Calculated properties

According to r2SCAN+D3(BJ), C2HCl5 in Pnma (+0.8% uniaxial strain along [001]) has an average volume per atom of 21.3 A^3/atom.
According to r2SCAN, Sr₄In₂Zn₆Sn₃Ge₅ in Fmm2 (+1.5% biaxial strain in the (001) plane, other dimensions held) has a mean NN distance of 2.802 angstrom, a minimum distance from Zn to its nearest neighbors of 2.479 angstrom and a longest center-to-vertex distance in the Zn coordination polyhedron of 2.879 angstrom.
At the PBEsol level, CoAlF₆ in R-3 shows a formation energy from the elements of -2.61 eV atom⁻¹.
According to HSE06+D3(BJ), C₆H₂₂Br₄N₂Sn in P-1 (on the lattice of C6H22Cl4N2Sn) has a calculated lowest direct band-gap energy E_dir of 5.238 eV.
According to HSE06, ZrAu₂Al in P6₃/mmc (-1.6% biaxial strain in the (0001) plane) has a N(E) within ~0.2 eV of E_F of 0.403 states/eV per atom.
As measured, SiS2 (I-42d) has a volume of 21.34 Å³/atom (diffraction). According to HSE06, tetragonal SiS₂ has an average volume per atom of 22.6 A^3/atom.
At the PBEsol level, RbMgAuTe2 in I-4m2 shows a m_e* of 0.11 m₀.
At the HSE06 level, MnNbO₃ in R-3c shows a maximum atom-resolved spin moment of 4.515 Bohr magnetons.
According to WC, Sr₂Ca₂Bi₂Se in I4/mmm (at 2 GPa) has an average volume per atom of 33.0 A^3/atom.
According to LDA, HgBrI in Cmc21 (at 4 GPa) has a median optical excitation energy of 4.491 eV.
According to r2SCAN+D3(BJ), C₅H₇N₁₁O₆ in P-1 (at 2 GPa) (remark: without LO-TO splitting) has a highest optical phonon frequency at Γ of 3524 cm⁻¹.
According to LDA, Sr₄SO₃ in P-43m (remark: doubtful) has a hole conductivity effective mass (directional harmonic mean) of 3.616 m₀.